DFT results

NbSe<sub>2</sub> (P6<sub>3</sub>/mmc) was studied in PBE+D3(BJ), where its DOS within ~0.2 eV of E<sub>F</sub> equals 0.918 states/eV per atom. orthorhombic PSi was studied in HSE06, where its calculated band gap equals 1.8 eV. Measurements on PSi (Cmc21) find a band gap of 1.71 eV. W2MoSi6 (C2/m) was studied in PBE, where its DOS within ~0.2 eV of E<sub>F</sub> equals 0.089 states/eV per atom. Within PBEsol, BGaP<sub>2</sub>(11-20) surface (R3m) (3.5 Å film) is found to have an electron affinity χ of 4.2 eV. Within LDA, a 2D sheet of Td-Te<sub>2</sub>W (1 layer) is found to have a work function φ of 3.9 eV. In experiments on Te2W (Pmn21), the work function is 4.9 eV ((001) face, laser ARPES). The (10-10) surface of Pb2SSe (R-3m) (6.1 Å film) was studied in PBEsol, where its avg. NN distance r<sub>NN</sub> equals 2.742 Å, its separation of the film's two opposite outermost atomic planes equals 5.553 Å and its minimum nearest-neighbour distance equals 2.616 Å. An O-for-N substitution in Ge<sub>3</sub>N<sub>4</sub> (I-43d) (1 in 16) was studied in PBEsol, where its a-axis length equals 6.847 Å, its mean distance between the dopant and its 3 nearest neighbours equals 1.932 Å and its change in average atomic volume equals 1.752 %. Within PET-OMat-S (machine-learned potential), Co<sub>3</sub>RuSi<sub>8</sub> (Pm-3m) is found to have a Hill-averaged Poisson ratio of 0.332, a longitudinal wave speed c<sub>L</sub> in a polycrystal of 7.131 km s⁻¹, a polycrystalline shear wave velocity of 3.574 km s⁻¹ and a Debye temperature from elastic wave velocities of 500.1 K. Within MACE-MPA-0 (machine-learned potential), body-centered cubic Tl is found to have a G<sub>VRH</sub> of 2.82 GPa, a Young's modulus (Voigt–Reuss–Hill average) of 8.09 GPa, an elastic constant C<sub>11</sub> of 22.06 GPa, an elastic constant C<sub>12</sub> of 20.18 GPa, an elastic constant C<sub>44</sub> of 5.64 GPa and a Hill-averaged Poisson ratio of 0.435. In the lab, it shows a C11 of 43 GPa (at 523 K, by inelastic neutron scattering), a C12 of 39 GPa (at 523 K, by inelastic neutron scattering) and a C44 of 12 GPa (at 523 K, by inelastic neutron scattering). In the lab, Tl (P63/mmc) shows a shear modulus of 2.67 GPa. In the lab, Tl (hexagonal) shows a Poisson's ratio of 0.45 (polycrystal, derived from measured elastic moduli). In the lab, Tl (hexagonal, P63/mmc) shows a Young's modulus of 8.1 GPa. A neutral B interstitial in beta′-AgZn (32-atom cell) was studied in PBE, where its DOS within ~0.4 eV of E<sub>F</sub> equals 0.261 states/eV per atom. ε-In<sub>2</sub>S<sub>3</sub>(10-11) surface (5.5 Å film) was studied in PW91, where its electron affinity χ equals 4.8 eV. Within PET-OMAD-S (machine-learned potential), CMoTi (P3m1) is found to have an average volume per atom of 12 Å^3/atom. ordered InP<sub>0.5</sub>As<sub>0.5</sub>(11-20) surface (P3m1) (4.2 Å film) was studied in HSE06@PBE, where its IP equals 5.8 eV. A sheet of Mo2S2SeTe was studied in PBE (remark: doubtful), where its electron affinity χ equals 3.5 eV. Within PBEsol, AlCuNi (I4mm) (remark: without LO-TO splitting) is found to have a maximum zone-center phonon frequency (no LO-TO splitting) of 314 cm⁻¹. Within PBEsol, BiSb<sub>3</sub> (R3m) (remark: doubtful) is found to have a DOS within ~0.2 eV of E<sub>F</sub> of 0.066 states/eV per atom.